K2PdF6 (P-3m1): calculated and measured properties

### Lattice constant c
| source | value | notes |
|---|---|---|
| DFT-r2SCAN | 4.616 Å | calculated |
| experiment | 4.667 Å | diffraction |

### Volume
| source | value | notes |
|---|---|---|
| BLYP | 16.28 Å³/atom | calculated |
| r2SCANh | 14.38 Å³/atom | calculated |
| SevenNet-l3i5 (machine-learned potential) | 15.75 Å³/atom | calculated |
| r2SCAN+D3(BJ) | 14.16 Å³/atom | calculated |
| DFT-PBEsol | 14.72 Å³/atom | calculated |
| DFT-r2SCAN | 14.48 Å³/atom | calculated |
| r2SCAN+rVV10 | 14 Å³/atom | calculated |
| DFT-HSE06 | 15.26 Å³/atom | calculated |
| vdW-DF2 | 15.47 Å³/atom | calculated |
| experiment | 14.68 Å³/atom | diffraction |

### Formation energy
| source | value | notes |
|---|---|---|
| r2SCANh | -2.345 eV/atom | calculated |
| vdW-DF2 | -2.39 eV/atom | calculated |
| SevenNet-l3i5 (machine-learned potential) | -2.139 eV/atom | calculated |
| r2SCAN+rVV10 | -2.372 eV/atom | calculated |
| DFT-r2SCAN | -2.335 eV/atom | calculated |
| DFT-PBEsol | -2.126 eV/atom | calculated |
| DFT-HSE06 | -2.195 eV/atom | calculated |
| r2SCAN+D3(BJ) | -2.353 eV/atom | calculated |
| BLYP | -2.196 eV/atom | calculated |
| experiment | -2040 kJ/mol, or -2.349 eV per atom | formation enthalpy, at 298 K, by solution calorimetry |

### Lattice constant a
| source | value | notes |
|---|---|---|
| DFT-r2SCAN | 5.709 Å | calculated |
| experiment | 5.717 Å | trigonal |